First-principles data

Task: estimate the LDA result for CdCl2 in Pnnm, no. 58.
Answer: theoretical band gap 2.74 eV
Experiment gives CdCl2 (R-3m) a band gap of 6.4 eV (single crystal, near-normal-incidence reflectance).

Q: What does PBEsol give for CoNi4Si10 in Immm, no. 71 (-1% biaxial strain in the (010) plane)?
A: The theoretical band gap is 0.00 eV.

Task: estimate the HSE06@PBE result for AsTaF8 in Cmmm, no. 65 (at 0.5 GPa).
Answer: theoretical band gap 4.29 eV

Q: What does SCAN give for Sc2Al in P63/mmc, no. 194?
A: The theoretical band gap is 0.00 eV.

Q: What does PBE give for Li2BiSbO6 in P4/m, no. 83 (at 6 GPa)?
A: The theoretical band gap is 0.18 eV.

Q: What does PBE give for La2Si2O7 in Fd-3m (-1.6% uniaxial strain along [001])?
A: The theoretical band gap is 3.79 eV.

Q: What does r²SCAN give for Ba2SrTi3O9 in P4mm?
A: The theoretical band gap is 2.23 eV.

Task: estimate the HSE06@PBE result for Cd3In2GeO8 in Cm, no. 8.
Answer: theoretical band gap 1.74 eV

Q: What does r²SCAN give for Ba2TiVS6 in P-3m1, no. 164 (+2% biaxial strain in the (0001) plane, other dimensions held)?
A: The theoretical band gap is 0.00 eV.

Task: estimate the HSE06 result for Sn3SiO8 in Cmmm, no. 65 (at 20 GPa).
Answer: theoretical band gap 3.84 eV

Task: estimate the r²SCAN result for Hf3ZrO8 in I-42m.
Answer: theoretical band gap 4.98 eV

Q: What does HSE06+D3(BJ)-ATM give for fluorite-type SrCl2 in Fm-3m, no. 225 (+2% biaxial strain in the (001) plane, other dimensions held)?
A: The theoretical band gap is 6.49 eV.
In the lab, unstrained SrCl2 (Fm-3m) shows a band gap of 7.5 eV (Cl K and L2).